compound & symmetry & case & theory & remark & result & experiment \\
\hline
Co3 Mn1 Se4 & P-43m & neutral Se antisite on the Co site, simulation box of 32 atoms & PBEsol+DMFT & - & largest lasting moment of a d shell in the paramagnet 3.596 μB; largest instantaneous moment of a d shell 3.780 μB & - \\
Na2TiGeO5 & P4/nmm & neutral O vacancy (1-fold site), 36-atom cell, from the pure elements & DFT-HSE06 & - & formation energy 5.80 eV & - \\
Al5Se8 & F-43m & - & DFT (LDA) & - & density of states within about 0.4 eV of the Fermi level 0.443 states/eV per atom & - \\
(101)-oriented B2 Nb3 surface & P4/mbm & d_slab = 5.8 Å & DFT-HSE06 & - & work function 3.64 eV & B2 Nb3 (P4/mbm): work function 3.37 eV (298 K) \\
Ga1 In1 S2 & I4/mcm & Cd-on-Ga substitution, 1/8 substitution & AM05 & - & density of states within about 0.4 eV of the Fermi level 0.206 states/eV per atom & - \\
(11-20)-oriented O8 Si1 Sr1 V2 surface & P-3 & d_slab = 7.9 Å & DFT-r2SCAN & - & surface energy 2.55 J/m2 & - \\
(110)-oriented Cd2 Se3 Zn1 surface & Cmc21 & d_slab = 4.1 Å & GAM & - & calculated band gap 2.23 eV & bulk Cd2 Se3 Zn1 (alloy, P63mc): band gap 1.99 eV (295 K, photoluminescence) \\
Mn4 Ti1 Zr1 & P-3m1 & - & DFT-HSE06 & - & calculated band gap 0.00 eV & - \\
Sn5CdTe3Se3 & P1 & - & B1WC & doubtful: the cells may differ in a second way, such as a distortion that only some of them made, so their differences needn't come from the stated change & calculated band gap 0.86 eV & - \\
(100)-oriented Al1 As1 O4 surface & P21 & d_slab = 8.9 Å & DFT-HSE06 & doubtful: a missing or small moment may come from starting with too little spin, or none & calculated smallest direct gap 0.215 eV & - \\
(110)-oriented C2 Cr1 Ta1 surface & P4/mmm & d_slab = 6.5 Å & DFT-r2SCAN & doubtful & work function 4.08 eV & - \\
Bi2 Ga1 Hf6 & P-62m & - & DFT-PBEsol & without LO-TO splitting & highest zone-center phonon 274 cm-1 & - \\